DFT results

[PW91] cubic antiperovskite Ca₃SbN, uniaxial [110] strain of +1%: V/N = 23.1 Å³/atom [lab value: unstrained Ca3SbN (Pm-3m): volume = 22.87 Å³/atom (diffraction)]
[PBE] hexagonal-diamond germanium (space group P6₃/mmc): V/N = 23.8 Å³/atom [lab value: Ge (Fd-3m): volume = 22.63 Å³/atom (diffraction)]
[MACE-MPA-0 (machine-learned potential)] cubic calcium titanate: V/N = 11.8 Å³/atom [lab value: CaTiO3 (Pnma): volume = 11.17 Å³/atom (diffraction)]
[PBE] MoPt2-type VPt₂, +2.4% (100) biaxial strain: V/N = 15.3 Å³/atom [lab value: unstrained VPt2 (Immm): volume = 14.39 Å³/atom (diffraction)]
[PBE+D3(BJ)] Hf₃ZrS₆Se₂ (space group Pm), +3% (001) biaxial strain: V/N = 23.4 Å³/atom
[r²SCAN] Ti₄Ta₃VC₈ (space group C2/m), uniaxial [001] strain of +1.2%: V/N = 10.5 Å³/atom
[PET-MAD-S 1.6+D3(BJ) (machine-learned potential)] BeIBr (space group Ima2), -1.2% (001) biaxial strain: V/N = 30.2 Å³/atom
[PET-MAD-S 1.6 (machine-learned potential)] WMoO₆ (space group P4mm): V/N = 14.1 Å³/atom
[PBE] Rb2PbSnI6 (space group P4/mmm): V/N = 50.9 Å³/atom
[EAM (force field)] Heusler TiNi₂Al: V/N = 13.9 Å³/atom
[PBEsol] monoclinic indium germanate, under an applied pressure of 5 GPa: V/N = 12.6 Å³/atom [lab value: In2Ge2O7 (C2/m) at ambient pressure: volume = 12.54 Å³/atom (diffraction)]
[PBE] wurtzite zinc selenide (space group P6₃mc), +3% (0001) biaxial strain: V/N = 24.5 Å³/atom [lab value: unstrained ZnSe (P63mc): volume = 22.39 Å³/atom (diffraction)]
[PET-OMat-S (machine-learned potential)] Ag₅PS₄I₂ (space group Amm2), -1% (001) biaxial strain: V/N = 24.8 Å³/atom
[r²SCAN] Ag3Cu3Sn2 (space group Pmm2), +0.75% biaxial strain in the (100) plane: V/N = 16.6 Å³/atom
[MACE-MPA-0 (machine-learned potential)] Pb₄Mg₂Se₄TeS (space group Amm2): V/N = 28.2 Å³/atom
[r²SCAN] hcp Rh (space group P63/mmc), at 4.5 GPa: V/N = 13.6 Å³/atom [lab value: Rh (Fm-3m) at ambient pressure: volume = 13.75 Å³/atom (diffraction)]